Calculated properties

When LiAgCrO4 in I-4 (+2.4% uniaxial strain along [001]) is calculated with evGW@r2SCAN, the calculated minimum direct energy gap is 5.705 eV and the median optical excitation energy is 9.623 eV.
We ran r2SCAN on tetragonal Sr$_4$MgS$_5$ in I4/mmm, no. 139 and found that its bulk modulus is 54 GPa.
When tetragonal WFe$_3$Si$_2$ in P4/mmm, no. 123 (under 3 GPa pressure) is calculated with PBEsol, the calculated E$_g$ is 0.00 eV.
When tetragonal Cs$_2$VBr$_4$I$_2$ in I4/mmm, no. 139 is calculated with PBEsol, the volume is 34.8 Å³ per atom.
We ran SevenNet-l3i5 (machine-learned potential) on Nb6NiPt in Pm-3 and found that its shear modulus (VRH average) is 47.30 GPa, its isotropic Young's modulus in the Voigt–Reuss–Hill (VRH) scheme is 131.4 GPa, its second-order elastic constant C$_{11}$ is 302.4 GPa, its second-order elastic constant C$_{12}$ is 143.9 GPa, its second-order elastic constant C$_{44}$ is 33.03 GPa and its isotropic Poisson ratio (VRH) is 0.389.
We ran SevenNet-0 (machine-learned potential) on rhombohedral Pd$_2$Ir$_3$Ni$_2$ in R3m, no. 160 and found that its bulk modulus is 245 GPa.
We ran PBEsol on tetragonal Ni$_4$Ag$_5$ in I4/mmm, no. 139 and found that its isotropic aggregate V$_S$ is 2.216 km s⁻¹ and its Debye temperature from elastic wave velocities is 308.3 K.
We ran PET-OMat-S (machine-learned potential) on hcp rubidium in P6$_3$/mmc, no. 194 and found that its volume is 91.2 Å³ per atom. In the lab, Rb (Im-3m) shows a volume of 88.37 Å³/atom (77 K, diffraction).
We ran r2SCAN on tetragonal Lu$_2$SnO in P4/nmm, no. 129 (ε_[110] = +3%, uniaxial) and found that its volume is 21.1 Å³ per atom.
We ran GW (G0W0@r2SCAN) on hexagonal MgZrS$_2$ in P6$_3$/mmc, no. 194 (with the lattice vectors of MgZrSe$_2$) and found that its calculated minimum direct energy gap is 1.192 eV.
When Li4B4TeSSe6 in No. 1 is calculated with PET-OMAD-S (machine-learned potential) (remark: without LO-TO splitting), the maximum zone-center phonon frequency (no LO-TO splitting) is 657 cm^-1.
We ran TM on tetragonal YSn$_3$ in I4/mmm, no. 139 and found that its mean density of states in a window of roughly ±0.4 eV centred on E$_F$ is 0.472 states/eV per atom.
We ran PBEsol on anti-NiAs-type rhodium monoboride and found that its lowest q = 0 optical phonon frequency ν$_{opt}$ (minus sign if imaginary) is 214.6 cm^-1.
When trigonal TiCo$_2$NiSi$_5$ in P3m1, no. 156 (ε_[11$\bar{2}$0] = -0.8%, uniaxial) is calculated with MACE-MPA-0 (machine-learned potential), the strain-induced change in total energy is 0.445 meV/atom and the axial stress under uniaxial loading (tensile positive) is -1.300 GPa.
We ran optPBE-vdW on tetragonal MgRuCo$_2$C in P4/mmm, no. 123 and found that its total magnetic moment per atom is 0.14 μ_B/atom.
When orthorhombic RhCo$_3$Ni$_2$ in Amm2, no. 38 (biaxially strained by +2.4% in the (001) plane) is calculated with PBEsol, the total magnetic moment per atom is 1.23 μ_B/atom.